Calculated properties

| Compound | Symmetry | Functional | Calculated band gap [eV] | measured |
|---|---|---|---|---|
| Mn3TeO6 | R-3 | HSE06 | 2.51 | band gap = 2.6 eV (powder, UV-vis diffuse reflectance) |
| ferberite (FeWO4) | P2/c | HSE06 | 2.21 | - |
| Rb3Mn2Br2Cl5 | I4/mmm | HSE06 | 5.22 | - |
| Mg14ZnAl | P4/mmm | r2SCAN | 0.00 | - |
| PbMn3(CO3)4 | R32 | HSE06 | 5.02 | - |
| C6H22N2O6P2 | P2_1/c | HSE06 | 8.24 | - |
| CrRe2Se4 | P1 | r2SCAN | 0.75 | - |
| Ra2YbTaO6 | Fm-3m | HSE06 | 4.65 | - |
| AgInGeTe4 | I-4 | HSE06 | 1.35 | - |
| SrYAuS3 | P2_1/m | HSE06 | 0.88 | - |
| Li2BaPu2O7 | I4/mmm | r2SCAN | 0.97 | - |
| Fe2As3 | R-3c | HSE06 | 0.00 | - |
| Na2CaUTe4 | P2/m | HSE06 | 1.50 | - |
| La8CoRh2Pd | P2/m | r2SCAN | 0.00 | - |
| C7H24NNaO5S2 | P-1 | HSE06 | 3.81 | - |
| FrFeF6 | R-3m | r2SCAN+U | 2.61 | - |